{"compound": "Ag4AlGa3Se4Te4", "space_group": "C2", "method": "DFT-PBEsol", "hole mass (harmonic mean over directions) [m_e]": 0.133, "energy of mixing from AgAlSeTe and AgGaSeTe in the I212121 structure [meV/atom]": 0.540}
{"compound": "ilmenite-type zinc metastannate (0001) surface", "system": "thickness t = 4.8 Å", "method": "PBE+D3(BJ)", "ionization energy [eV]": 6.89}
{"compound": "Ba2TiRuO6", "space_group": "P4/mmm", "method": "AM05", "density of states within about 0.4 eV of the Fermi level [states/eV per atom]": 0.354, "spin polarisation near the Fermi level [%]": 1.95, "largest spin moment on one atom [μB]": 0.119}
{"compound": "indium (0001) surface", "space_group": "R3̄m", "system": "thickness t = 14.2 Å", "method": "DFT-PBEsol", "density of states within about 0.2 eV of the Fermi level [states/eV per atom]": 0.498}
{"compound": "CoNiSi4", "space_group": "I41/amd", "system": "(110) surface, 7.6 Å film", "method": "DFT-PBEsol", "mean distance to the nearest neighbour [Å]": 2.304, "distance between the film's outermost nuclei [Å]": 5.778, "shortest distance between two atoms [Å]": 2.271}
{"compound": "L12 ScPt3", "space_group": "Pm-3m", "system": "Li substituting for Pt, 4.17% Li", "method": "DFT-PBE", "remark": "doubtful", "density of states within about 0.4 eV of the Fermi level [states/eV per atom]": 0.558}
{"compound": "α-Bi₂Pd", "method": "PET-OMAD-S (machine-learned potential)", "formation energy [eV/atom]": -0.27}
{"compound": "ordered GaP₀.₂₅As₀.₇₅", "space_group": "R3m", "system": "Sn_As center (site 1 of 3), 1 in every 12 substituted", "method": "revPBE", "remark": "doubtful: the moment doesn't fit the electron count, so bands are partly filled on this k-mesh", "net spin moment of the cell [μB]": 0.556, "largest spin moment on one atom [μB]": 0.080}
{"compound": "SnSiO4", "space_group": "C2221", "system": "(110) surface, 10.2 Å film", "method": "PBE+D3", "electron affinity [eV]": 6.11}
{"compound": "InAlO3", "space_group": "Cm", "method": "SevenNet-l3i5 (machine-learned potential)", "formation energy [eV/atom]": -2.16}
{"compound": "CaPd₂Ge₂", "space_group": "I4/mmm", "system": "Hf_Ca center, 1 in every 5 substituted", "method": "DFT (r2SCAN)", "density of states within about 0.4 eV of the Fermi level [states/eV per atom]": 0.493}
{"compound": "HfZr₃NbN₅", "space_group": "Cm", "system": "neutral V_Zr center (site 3 of 3), simulation box of 30 atoms", "method": "LAK", "density of states within about 0.4 eV of the Fermi level [states/eV per atom]": 0.280}
{"compound": "PtPdSe₄ (001) surface", "space_group": "P2₁/c", "system": "thickness t = 8.9 Å", "method": "PET-OMAD-S (machine-learned potential)", "surface energy [J/m2]": 0.60}
{"compound": "ordered Mg₀.₅Zn₀.₅O (100) surface", "space_group": "Pmn2₁", "system": "thickness t = 4.9 Å", "method": "SevenNet-l3i5 (machine-learned potential)", "surface energy [J/m2]": 1.13}
{"compound": "alpha-germanium(IV) nitride", "method": "hybrid DFT (HSE06)", "computed widest gap near the Fermi level [eV]": 4.050, "computed gap between filled and empty levels [eV]": 4.050}
{"compound": "ordered Ba₀.₅Sr₀.₅Hf₀.₇₅Zr₀.₂₅O₃", "space_group": "P4mm", "method": "DFT-PBE", "remark": "doubtful", "hole mass (harmonic mean over directions) [m_e]": 1.221}
{"compound": "barium calcium tungstate", "space_group": "I4/m", "system": "K_Ba center, 1 in every 6 substituted", "method": "DFT-PBEsol", "substitution energy [eV]": 4.43}
{"compound": "tetradymite (Bi₂Te₂S)", "space_group": "R3̄m", "observed": "band gap 0.22 eV (polycrystal, from the Seebeck coefficient against temperature)", "method": "r2SCAN+D3(BJ)", "computed band gap [eV]": 0.58}
{"compound": "potassium lutetium tetrafluoride", "space_group": "R3̄m", "method": "PET-MAD-S 1.6 (machine-learned potential)", "remark": "without LO-TO splitting", "highest zone-center phonon frequency [cm-1]": 464}
{"compound": "silicon", "observed": "bulk modulus 102 GPa (diamond structure, single crystal)", "method": "DFT (LDA)", "bulk modulus [GPa]": 97}
{"compound": "AgPd₂AuSn₂ (101̄0) surface", "space_group": "P3̄m1", "system": "thickness t = 8.0 Å", "method": "DFT-PBEsol", "mean distance to the nearest neighbour [Å]": 2.685, "distance between the film's outermost nuclei [Å]": 6.229, "shortest distance between two atoms [Å]": 2.596}
{"compound": "hafnia", "system": "thin film exposing the (100) face, thickness: approx. 7 Å", "method": "DFT (r2SCAN)", "computed smallest direct gap [eV]": 4.306}
{"compound": "Ni₁₂Al₂BiSb", "space_group": "Fmm2", "system": "Zn_Al center, 1 in every 4 substituted", "method": "DFT-PBEsol", "density of states within about 0.4 eV of the Fermi level [states/eV per atom]": 0.838}
{"compound": "trirutile-type magnesium tantalate (001) surface", "system": "thickness t = 4.6 Å", "method": "DFT-PBE", "ionization energy [eV]": 7.51}